According to PBE+U, CaTi₂CrO₇ (P2₁/m, no. 11) has a maximum local spin moment of 2.160 Bohr magnetons.
According to DFT-LDA, Ba2HfCrO6 (P4/mmm) has a calculated band-gap energy of 0.00 eV.
At the revTPSS level, Ta₅SiC₆ (P31m, no. 157) (remark: doubtful: it includes the strain energy of another functional's geometry) shows a formation energy per atom of -0.28 eV atom⁻¹.
According to r2SCAN meta-GGA, ordered ScIn₀.₅Ga₀.₅O₃ (R3, no. 146) has an electron effective mass of 0.43 mₑ.
According to PBE+D3(BJ), ordered Hf₀.₂Ti₀.₈Se₂ (P-3m1, no. 164) (ε_biax = +2.4% in the (0001) plane, all other strains zero) has a mean density of states in a window of roughly ±0.4 eV centred on EF of 0.294 states/eV per atom, an energy difference ΔE with respect to the unstrained lattice of 9.883 meV atom⁻¹ and an avg. in-plane stress (+ = tension) of 3.118 GPa.
According to r2SCAN meta-GGA, Pb2ZrTiO6 (P4mm) has an electron effective mass of 0.90 mₑ.
According to DFT (PBE), ordered LiTa₀.₅Nb₀.₅O₃ (R-3, no. 148) (-0.75% uniaxial strain parallel to [1-100]) has an energy difference ΔE with respect to the unstrained lattice of 0.497 meV atom⁻¹ and a σ (uniaxial, tension positive) of -1.651 GPa.
At the PET-OMat-S (machine-learned potential) level, Sb₂Te₂S (R3m, no. 160) (remark: doubtful: it includes the strain energy of another functional's geometry) shows a formation energy per atom of -0.10 eV atom⁻¹.
At the WC level, ordered Mg₀.₅Zn₀.₅O (R-3m, no. 166) (under biaxial strain of +1% in the (0001) plane) (remark: doubtful) shows a directionally averaged hole effective mass (harmonic mean) of 1.111 mₑ.
According to DFT (PBE), NaKO (F-43m, no. 216) has an electron effective mass of 0.36 mₑ.
According to HSE06@PBE, BaSnF₆ (barium hexafluorostannate) (R-3, no. 148) (under biaxial strain of -0.75% in the (0001) plane) has a calculated direct band gap of 7.754 eV.
At the PET-OMat-S (machine-learned potential) level, ordered CoNiSi₀.₇₅Ge₀.₂₅ (Pm, no. 6) ([010] axis strained by +2%, remaining dimensions unchanged) shows an energy difference ΔE with respect to the unstrained lattice of 4.574 meV atom⁻¹ and a σ (uniaxial, tension positive) of 6.540 GPa.
At the PBE+D3(BJ) level, PbF₄ (lead(IV) fluoride) (I4/mmm, no. 139) (at 4 GPa) shows a lowest Γ-point phonon frequency excluding acoustic modes (imaginary reported as negative) of 94.33 1/cm, a ⟨ε∞⟩ of 3.251 and a static refractive index n(0) averaged over directions of 1.803.
According to vdW-DF, ZnSiBi₂ (P4/mmm, no. 123) has a mean density of states in a window of roughly ±0.2 eV centred on EF of 0.543 states/eV per atom.
According to DFT (PBE), Pb₂FeTaO₆ (lead ferrotantalate) (P4/mmm, no. 123) (remark: not the ground state) has a total magnetic moment per atom of 0.38 μB per atom.
At the HSE06@PBE level, SnSiO4 (Pc) (+3% uniaxial strain along [010], other dimensions held) shows a calculated band-gap energy of 4.94 eV.
At the r2SCAN meta-GGA level, a two-dimensional (2D) nanosheet of NbSSe shows a mean density of states in a window of roughly ±0.2 eV centred on EF of 0.964 states/eV per atom and an average two-dimensional elastic modulus E2D of 90.29 N/m.
At the DFT (PBE) level, SrMgF₄ (strontium magnesium tetrafluoride) (Cmc2₁, no. 36) (under biaxial strain of -2% in the (001) plane) shows an energy difference ΔE with respect to the unstrained lattice of 4.329 meV atom⁻¹ and an avg. in-plane stress (+ = tension) of -2.279 GPa.
According to B3PW91, BaK₂S₂ (P-3m1, no. 164) has a calculated band-gap energy of 4.24 eV.
At the DFT (PBEsol) level, rock-salt germanium(II) telluride shows a V/N of 25.6 A^3/atom. As measured, it has a volume of 27.27 Å³/atom (diffraction).
According to DFT (PBE), AlSn (P-6m2, no. 187) (-3% uniaxial strain parallel to [0001]) has an average transverse strain of 0.903 %.
At the DFT (PBE) level, ordered Mg₂Sn₀.₅Ge₀.₅ (P4/mmm, no. 123) shows a lowest Γ-point phonon frequency excluding acoustic modes (imaginary reported as negative) of 85.93 1/cm.
At the r2SCAN meta-GGA level, CuPt-ordered Ga₀.₅Al₀.₅As (R3m, no. 160) (-1.5% uniaxial strain parallel to [0001]) shows an electron effective mass of 0.09 mₑ.
At the MEAM (force field) level, FeCo₄Ni₃ (P3m1, no. 156) shows a G_VRH of 87.39 GPa, a VRH-averaged elastic modulus E of 229.9 GPa, a stiffness matrix element C11 of 326.5 GPa, a stiffness matrix element C12 of 150.1 GPa, a stiffness matrix element C13 of 137.6 GPa and a stiffness matrix element C33 of 365.6 GPa.